DFT (PBEsol) run on In7P (space group P-6m2) finished: V/N = 24.0 Å3/atom
revPBE+D3(BJ) run on Sb3Al3N2As4 (space group P3m1, #156) finished: formation enthalpy = 0.15 eV per atom
DFT (PBE) run on HfZrCN (space group R3m, #160), -1.2% biaxial strain in the (10-10) plane finished: calculated E_gap = 0.00 eV
MACE-MPA-0 (machine-learned potential) run on V4Ni4GaSi3 (space group P-43m) finished: polycrystalline longitudinal elastic wave velocity vl = 6.222 km/s, S-wave velocity of the polycrystalline material = 3.139 km/s, θD from elastic constants = 437.0 K
DFT (r2SCAN) run on Ta2WMoC4 (space group Amm2, #38) finished: V/N = 10.9 Å3/atom
PBE+D3(BJ) run on Si2GeO6 (space group C222), -2% biaxial strain in the (010) plane finished: calculated smallest direct gap = 4.577 eV
DFT (r2SCAN) run on Hg4Sn2S5Te (space group P3m1, #156), at 1 GPa finished: unit-cell parameter a = 4.028 Å, cell parameter along the c axis = 19.45 Å, volumetric mass density = 8.065 g/cm3, nearest-neighbor distance averaged over all atoms = 2.798 Å, shortest Sn nearest-neighbour distance = 2.794 Å, distance from tin to the furthest atom in its first coordination sphere = 3.008 Å
DFT (PBE) run on PdPt2Te3 (space group Cmc2_1, #36), +1% biaxial strain in the (001) plane finished: average DOS within approximately ±0.4 eV of the Fermi level = 0.570 states/eV per atom, half-trace of the in-plane stress tensor (compression negative) = 1.673 GPa
DFT (LDA) run on ScN (space group P63/mmc), -1.5% biaxial strain in the (0001) plane finished: V/N = 12.5 Å3/atom; vs lab value: unstrained ScN (Fm-3m): volume = 11.46 Å³/atom (diffraction)
DFT (PBEsol) run on tetragonal lead(II) titanate (remark: doubtful) finished: cell parameter along the c axis = 4.190 Å, mean distance d_avg of the 12 nearest atoms from the Pb site = 2.843 Å; vs lab value: a = 3.904, c = 4.15 Å (tetragonal perovskite, 298 K)
GFN1-xTB (tight binding) run on C2Si (space group P3m1, #156) finished: C44 = 155.3 GPa, isotropic Poisson ratio (VRH) = 0.246, empirical Vickers hardness estimate = 23.51 GPa, polycrystalline longitudinal elastic wave velocity vl = 12.22 km/s, S-wave velocity of the polycrystalline material = 7.094 km/s, θD from elastic constants = 1114 K
DFT (PBEsol) run on lithium nitride hydride (space group I4_1/a, #88), +1% biaxial strain in the (100) plane finished: electron effective mass = 0.47 m_e
TPSS run on sodium sulfhydrate (space group P2_1/m, #11) (remark: doubtful: it includes the strain energy of another functional's geometry) finished: energy difference ΔE with respect to the Pbcm phase = -9.48 meV atom⁻¹
PET-OMat-S+D3(BJ) (machine-learned potential) run on kesterite copper zinc tin selenide, +1% biaxial strain in the (001) plane finished: V/N = 23.0 Å3/atom; vs lab value: unstrained Cu2ZnSnSe4 (I-42m): volume = 22.93 Å³/atom (diffraction)
DFT (PBEsol) run on Al2TaNbO8 (space group Cm, #8), +1.2% biaxial strain in the (001) plane finished: electron effective mass = 1.52 m_e
SevenNet-0 (machine-learned potential) run on Li2BiNbO6 (space group P4/m, #83) finished: V/N = 12.6 Å3/atom
DFT (PBEsol) run on Ta5N6 (space group P6_3/mcm, #193), +2% biaxial strain in the (0001) plane finished: E_strain = 16.20 meV atom⁻¹, half-trace of the in-plane stress tensor (compression negative) = 11.62 GPa
DFT (PBEsol) run on La3Ru4Fe4B6 (space group Fmm2, #42) finished: average DOS within approximately ±0.4 eV of the Fermi level = 0.753 states/eV per atom, degree of spin polarisation around EF = -25.95 %, max. atomic spin moment ms = 1.299 Bohr magnetons
DFT (PBEsol) run on InB2N2P (space group P3m1, #156) finished: V/N = 11.0 Å3/atom
DFT (PBE) run on Co4NiRuCu2 (space group P2/m, #10) finished: average DOS within approximately ±0.2 eV of the Fermi level = 1.209 states/eV per atom, degree of spin polarisation around EF = -50.91 %, max. atomic spin moment ms = 1.733 Bohr magnetons
DFT (PBEsol) run on Si2CGe (space group R3m, #160), +3% biaxial strain in the (0001) plane finished: V/N = 16.8 Å3/atom
MACE-MPA-0 (machine-learned potential) run on Pb2CuO2Br (space group R-3m) finished: bulk modulus K = 55 GPa
SevenNet-l3i5 (machine-learned potential) run on Rb6ClBr5 (space group C2/m, #12) finished: formation enthalpy = -1.81 eV per atom
rev-vdW-DF2 run on SnGe3Se2Te2 (space group Pm, #6) finished: V/N = 26.9 Å3/atom
DFT (LDA) run on 2H-CuGaO2 (space group P63/mmc), -0.5% biaxial strain in the (11-20) plane finished: electron effective mass = 0.50 m_e
PET-MAD-S 1.6 (machine-learned potential) run on zinc monosulfide (space group R3m, #160), +3% shear strain between [11-20] and [0001] finished: E_strain = 1.573 meV atom⁻¹, shear stress component = 0.865 GPa
hybrid DFT (HSE06) run on SrMnPb2 (space group P4/nmm, #129) finished: net magnetization = 0.00 Bohr magnetons per atom
DFT (PBE) run on TaVO5 (space group I4mm, #107) finished: formation enthalpy = -2.35 eV per atom
DFT (PBEsol) run on AgPbAs (space group P42/mmc) finished: volumetric mass density = 7.886 g/cm3, nearest-neighbor distance averaged over all atoms = 2.622 Å, unit-cell parameter a = 4.877 Å, cell parameter along the c axis = 6.905 Å, mean distance d_avg of the 2 nearest atoms from the Ag site = 2.438 Å
DFT (PBEsol) run on Hf2CN (space group R-3m), -2% biaxial strain in the (0001) plane (remark: doubtful) finished: E_strain = 17.62 meV atom⁻¹
DFT (PBE) run on Ta2WCN2 (space group Pm, #6), -1.2% biaxial strain in the (010) plane finished: distance from nitrogen to the furthest atom in its first coordination sphere = 2.170 Å, strain along the (010) plane normal = 0.559 %
DFT (r2SCAN) run on MgZn2O3 (space group Cm, #8), +3.6% biaxial strain in the (100) plane finished: unit-cell parameter a = 11.40 Å, unit cell dimension b = 3.374 Å, cell parameter along the c axis = 7.918 Å, volumetric mass density = 4.602 g/cm3, nearest-neighbor distance averaged over all atoms = 1.990 Å, shortest Zn nearest-neighbour distance = 1.988 Å